Ir2Rh4Al3Ga3 (Pmmm), +1.6% uniaxial strain along [100]
functional: r²SCAN
E_strained − E_unstrained: 1.859 meV/atom
uniaxial stress (tension positive): 2.269 GPa

4Hb-tantalum disulfide, ε_biax = +1% in the (0001) plane
functional: vdW-DF3-opt1
V/N: 19 Å³ per atom
measured: unstrained TaS2 (Fmm2): volume 35.06 Å³/atom (diffraction)

Au-Ni-In compound Au3Ni4In2 (C2/m)
functional: r²SCAN
lowest optical phonon frequency at Γ (imaginary shown as negative): 52.72 1/cm

SrBiF6 (strontium bismuth fluoride) (R-3m), under an applied pressure of 8 GPa
functional: PBEsol
DOS within ~0.2 eV of E_F: 0.323 states/eV per atom

copper aluminum disulfide (CuAlS2) (P42/m)
functional: WC
remark: doubtful: it relaxed to a cell whose proportions differ from the given one's by over 8%
elastic stiffness coefficient c13: 5.48 GPa
elastic stiffness coefficient c33: 72.21 GPa
elastic stiffness coefficient c44: 3.01 GPa
VRH Poisson's ratio: 0.321
longitudinal wave velocity of the polycrystalline aggregate: 3.254 km s⁻¹
v_t (polycrystal): 1.671 km s⁻¹

Hf2SnS5Se (P3m1), +3% biaxial strain in the (0001) plane
functional: HSE06+D3
out-of-plane strain ε_⊥ for the (0001) orientation: -1.520 %

NiSiP2 (P-4m2)
functional: r²SCAN
V/N: 17 Å³ per atom

V2Ti2SSe7 (P3m1), fixed Ti2Mo2SSe7 cell
functional: vdW-DF2
DOS within ~0.4 eV of E_F: 0.459 states/eV per atom
spin polarisation in the vicinity of the Fermi level: -13.04 %
maximum local spin moment: 1.137 μB

Pb4STe3 (R-3m), R3m ordered phase, 25% dissimilar pairs
functional: PBEsol
computed E_gap: 0.5 eV

cadmium metaniobate (CdNb2O6) (C2/m), ε_biax = -3.6% in the (001) plane
functional: BLYP
computed min. direct gap: 3.516 eV

Sr-Ca-Pt-In compound SrCaPt6In4 (P6/mmm)
functional: PET-MAD-S 1.6 (machine-learned potential)
V/N: 21 Å³ per atom

K2TeBr4I2 (C2/m), -3% biaxial strain in (010), no Poisson relaxation
functional: HSE06
average distance from each atom to its closest neighbor: 2.906 Å
shortest Te nearest-neighbour distance: 2.701 Å
d_max from Te to its first coordination shell: 2.918 Å

Cd5S3SeTe (R3m), under an applied pressure of 2 GPa
functional: CHGNet 0.3.0 (machine-learned potential)
V/N: 22 Å³ per atom

Cu2MoO4 (copper molybdenum oxide) (Fd-3m)
functional: r²SCAN
computed E_gap: 1.0 eV

Nb-V-Rh compound NbV4Rh (F-43m)
functional: r²SCAN
unit-cell parameter a: 6.989 Å
ρ_calc: 7.775 g/cm3
average distance from each atom to its closest neighbor: 2.608 Å
shortest Rh nearest-neighbour distance: 2.898 Å
d_max from Rh to its first coordination shell: 3.026 Å

RuCo2Ni2Si10 (ruthenium cobalt nickel silicide) (R3m)
functional: r²SCAN
E_form: -0.4 eV per atom

LaCsSTe (R3m)
functional: PBEsol
V/N: 36 Å³ per atom

CH6BF4N3 (R3m)
functional: r2SCAN+D3(BJ)
V/N: 9 Å³ per atom
measured: volume 9.73 Å³/atom (diffraction)

HgGaBr4 (mercury gallium bromide) (P-1)
functional: r2SCAN+rVV10
m_h* (harmonic average over directions): 1.167 m₀

Ca2SF2 (P-3m1)
functional: DSH
computed E_gap: 6.2 eV

Ta-Mo compound Ta3Mo5 (Imm2)
functional: HISS
computed E_gap: 0.0 eV

Pt-Ni compound PtNi3 (I4/mmm), FM
functional: r²SCAN
DOS within ~0.4 eV of E_F: 1.130 states/eV per atom
spin polarisation in the vicinity of the Fermi level: -71.84 %
maximum local spin moment: 0.833 μB

monoclinic yttrium oxide (C2/m), under an applied pressure of 20 GPa
functional: r²SCAN
unit-cell parameter a: 13.06 Å
lattice constant b: 3.437 Å
unit cell dimension c: 8.316 Å
ρ_calc: 6.093 g/cm3
average distance from each atom to its closest neighbor: 2.175 Å
shortest O nearest-neighbour distance: 2.099 Å
measured: Y2O3 (C2/m): a = 13.892, b = 3.494, c = 8.614 Å (synchrotron powder XRD, on the paper's own axes); Y2O3 (monoclinic, C2/m) at ambient pressure: density 5.41 g/cm³ (theoretical (X-ray) density)

La-Ru-Ni compound La4RuNi3 (Pmm2)
functional: r²SCAN
remark: doubtful: it relaxed to a cell whose proportions differ from the given one's by over 8%
V/N: 23 Å³ per atom

zirconium dodecaboride (ZrB12) (Fm-3m)
functional: HISS
computed E_gap: 0.0 eV
measured: band gap 0 eV (a metal, no gap)

Ru-Cu-Al compound RuCuAl (Imma), uniaxial strain ∥ [001]: +1%
functional: PBEsol
DOS within ~0.2 eV of E_F: 0.841 states/eV per atom
spin polarisation in the vicinity of the Fermi level: -16.43 %
maximum local spin moment: 0.456 μB
E_strained − E_unstrained: 0.928 meV/atom
uniaxial stress (tension positive): 2.480 GPa

Ti-Pd-Pt-In compound Ti3Pd2PtIn3 (P-62m), uniaxial strain ∥ [0001]: +1.2%
functional: HSE06
V/N: 18 Å³ per atom

ErNiO2 (erbium nickel oxide) (R-3m)
functional: SevenNet-0 (machine-learned potential)
remark: not the ground state; doubtful: it relaxed to a cell whose proportions differ from the given one's by over 8%
V/N: 15 Å³ per atom

Be-Ta compound Be12Ta (I4/mmm)
functional: PBEsol
DOS within ~0.4 eV of E_F: 0.191 states/eV per atom

SnHf4S7Se3 (P3m1)
functional: r2SCAN+D3(BJ)
V/N: 23 Å³ per atom

Pt-Co compound Pt7Co (Fm-3m), fixed Ru7Co cell
functional: PBEsol
magnetic moment: 0.4 Bohr magnetons per atom

tin diselenide (SnSe2) (P21/c)
functional: r2SCAN+D3(BJ)
closest interatomic contact involving tin: 2.536 Å